First-principles data

HSE06 hybrid DFT run on InAl8 (I4/mmm), (100) surface, 13.2 Å film finished: computed energy gap = 0.0 eV
DFT (PBEsol) run on Ir3Co4 (R-3m), (11-20) surface, 5.2 Å film finished: computed energy gap = 0.0 eV
HSE06+D3(BJ) run on HgO (C2) finished: computed energy gap = 2.2 eV [measured: HgO (Pnma): band gap = 2.19 eV (powder, photoconductivity)]
HSEsol run on rhombohedral LuBiO2 (R-3m) finished: computed energy gap = 0.0 eV
HSE06 hybrid DFT run on Pd8Au3, (100) thin film, thickness ≈ 8 Å, indexed as {510} in the underlying cubic cell, Ag substituted for the outermost Pd finished: computed energy gap = 0.0 eV
r2SCAN+D3(BJ) run on orthorhombic Sr2Ga3 (Cmcm) finished: computed energy gap = 0.0 eV
DFT-LDA run on H4NI (P4/nmm), sheet, 2 layers finished: computed energy gap = 4.1 eV
HSE06 hybrid DFT run on hexagonal ZrCuAl(10-10) (P-62m), 5.7 Å thick film finished: computed energy gap = 0.0 eV
DFT-LDA run on monoclinic ordered ZrSe0.75Te1.25 (Pm) finished: computed energy gap = 0.0 eV
HSE06 hybrid DFT run on monoclinic Tl2ReCl2Br4(110) (C2/m), 5.7 Å thick film (remark: not the ground state) finished: computed energy gap = 2.5 eV
r2SCAN meta-GGA run on orthorhombic ordered W0.6Mo0.4(010) (Fmmm), 8.9 Å thick film finished: computed energy gap = 0.0 eV
DFT (PBEsol) run on rhombohedral Pd2NiSn4(11-20) (R-3m), 10.5 Å thick film finished: computed energy gap = 0.0 eV